Calculated properties

orthorhombic BiCuSeCl2 (space group Cmcm) by HSE06 -> calculated smallest direct gap 1.70 eV [experimental value: BiCuSeCl2 (Pnma): band gap 1.33 eV (powder, 300 K, diffuse reflectance)]
monoclinic LiAsTe2 (space group Cc) by HSE06 -> calculated smallest direct gap 0.85 eV
rhombohedral NaNbWO6 (space group R3) by HSE06 -> calculated smallest direct gap 3.74 eV
rhombohedral KAgY2S4 (space group R-3m) by HSE06 -> calculated smallest direct gap 3.47 eV
tetragonal TlReO4 (space group I-42m) by r²SCAN -> calculated smallest direct gap 3.99 eV
orthorhombic Cd(HCO2)2 (space group Imm2) by HSE06 -> calculated smallest direct gap 5.53 eV
rhombohedral RbBrO3 (space group R3m) by HSE06 -> calculated smallest direct gap 5.24 eV
trigonal SrCdSbBr (space group P-3m1) by HSE06+D3 -> calculated smallest direct gap 1.29 eV, volumetric mass density 5.32 g/cc, formation energy with respect to competing phases 40 meV per atom
rhombohedral SrMg4Sb2Te2 (space group R-3m) by optB86b-vdW -> calculated smallest direct gap 1.60 eV
Na5O2Cl (space group I4/mcm) by HSE06 -> calculated smallest direct gap 1.88 eV
Ba2PbTeO6 (space group C2/m) by HSE06 -> calculated smallest direct gap 4.09 eV, calculated band gap with SOC 2.91 eV, volumetric mass density 7.23 g/cc, formation energy with respect to competing phases -8 meV per atom
orthorhombic MgIn2Se4 (space group Imma) by HSE06 -> calculated smallest direct gap 0.98 eV
trigonal HgI2 (space group P-3m1) by HSE06 -> calculated smallest direct gap 2.37 eV [experimental value: HgI2 (red tetragonal, P42/nmc): band gap 2.1 eV (300 K)]
monoclinic Li2TiWO6 (space group Pc) by HSE06 -> calculated smallest direct gap 3.70 eV, calculated band gap with SOC 3.69 eV
CsRbBr5Cl (space group P21) by r2SCAN+rVV10 -> calculated smallest direct gap 2.53 eV
trigonal Li2PbO2 (space group P-3m1) by PBE -> calculated smallest direct gap 1.98 eV
γ-Ge3N4 (space group Fd-3m) by r²SCAN -> calculated smallest direct gap 2.71 eV
trigonal CaCuTeI (space group P-3m1) by HSE06+D3 -> calculated smallest direct gap 2.66 eV, volumetric mass density 5.28 g/cc, formation energy with respect to competing phases 29 meV per atom
tetragonal Na4ZnPCl3 (space group P4/nmm) by HSE06 -> calculated smallest direct gap 2.03 eV
orthorhombic CsAuO2 (space group Cmcm) by HSE06 -> calculated smallest direct gap 3.75 eV, calculated band gap with SOC 3.43 eV, volumetric mass density 6.03 g/cc, formation energy with respect to competing phases -103 meV per atom
orthorhombic Ba2TaO3N (space group Immm) by HSE06 -> calculated smallest direct gap 1.87 eV, calculated band gap with SOC 1.85 eV, volumetric mass density 7.62 g/cc, formation energy with respect to competing phases 42 meV per atom
monoclinic TlGeI2Br (space group Pc) by HSE06 -> calculated smallest direct gap 1.43 eV
defect chalcopyrite CdGa2Te4 by HSE06 -> calculated smallest direct gap 1.95 eV
monoclinic KPt(CN)3 (space group C2) by HSE06 -> calculated smallest direct gap 4.65 eV, calculated band gap with SOC 4.36 eV